Simulation summary

Formula & Space group & Case & Functional & Result & experiment \\
\hline
cubic Ca1 O4 Pd3 & Pm-3n & - & r²SCAN & atomic volume 12.0 Å3/atom & volume = 11.86 Å³/atom (diffraction) \\
monoclinic Ba1 Bi1 F5 & C2/c & - & r²SCAN+rVV10 & formation energy per atom -3.37 eV atom⁻¹ & - \\
monoclinic C2 F1 La2 & C2/c & - & r²SCAN+rVV10 & D_calc 5.64 g/cm3; E_compound − E_competing phases 14 meV/atom; atomisation energy per atom 6.41 eV atom⁻¹; electronic DOS g(EF) 0.24 per eV per atom & - \\
ZrV3O9 & C2 & - & r²SCAN+U & formation energy per atom -2.65 eV atom⁻¹ & - \\
monoclinic Ba2 Cu2 O3 & C2/m & (001) facet & r²SCAN & surface formation energy 0.57 J/m2 & - \\
tetragonal As1 Mg1 Nd1 O1 & P4/nmm & - & r²SCAN+rVV10 & atomic volume 19.5 Å3/atom & - \\
lanarkite-type Pb2MoO5 & - & - & r²SCAN & compression modulus 35 GPa & - \\
monoclinic Ag3 F8 & P21/c & (010) facet & r²SCAN & surface formation energy 0.35 J/m2 & - \\
PdSe & P42/m & - & r²SCAN+rVV10 & formation energy per atom -0.38 eV atom⁻¹ & - \\
K2Ag2SnSe4 & P2/c & - & r²SCAN+rVV10 & calculated bandgap energy 1.24 eV & K2Ag2SnSe4 (monoclinic): band gap = 1.8 eV (single crystal) \\
Ni3B & Pnma & (210) surface, no spin & r²SCAN & surface formation energy 2.82 J/m2 & - \\
spinel MgCr2S4 & - & - & r²SCAN+rVV10 & formation energy per atom -1.26 eV atom⁻¹ & - \\